DFT results

rVV10+SOC run on NbIr3 [P63/mmc] finished: volume = 15.5 A^3/atom; vs experiment: NbIr3 (Pm-3m): volume = 14.72 Å³/atom (diffraction)
DFT-r2SCAN run on Mn2Co4Ga2C [I4/mmm] (remark: doubtful: it relaxed to a cell whose proportions differ from the given one's by over 8%) finished: volume = 11.2 A^3/atom
DFT-HSE06 run on CuPdCo8Ni [Cm] (remark: doubtful: it relaxed to a cell whose proportions differ from the given one's by over 8%) finished: volume = 12.3 A^3/atom
GAM run on MgHfZn₂ [P4/mmm] finished: volume = 18.2 A^3/atom
DFT-HSE06 run on La₆C₂BiSb [Fm3̄m] finished: volume = 28.1 A^3/atom
DFT-PBEsol run on Cs2Tl3Br5 [C2/m] finished: volume = 40.1 A^3/atom
PET-OMat-S (machine-learned potential) run on LaPdCuSn2 [P21/m] finished: volume = 22.6 A^3/atom
SevenNet-0+D3(BJ) (machine-learned potential) run on Bi₂Te₃ [Cm] finished: volume = 33.8 A^3/atom; vs experiment: Bi2Te3 (R-3m): volume = 33.95 Å³/atom (diffraction)
DFT-PBEsol run on Ba₂Mg₂BiSbH₂ [P2₁/m] finished: volume = 24.8 A^3/atom
r2SCAN+D4 run on Na₄InBr₅ [I4/m] finished: volume = 28.4 A^3/atom
DFT-PBEsol run on RuPt₂Al₄ [C2/m] finished: volume = 15.0 A^3/atom
DFT-PBEsol run on Sc4AlInN6 [Cmmm] finished: volume = 11.0 A^3/atom